First-principles data

CaSn(BO3)2 (R-3) by DFT (r2SCAN) => volume 11.0 Å³/atom; vs experiment: volume = 10.96 Å³/atom (diffraction)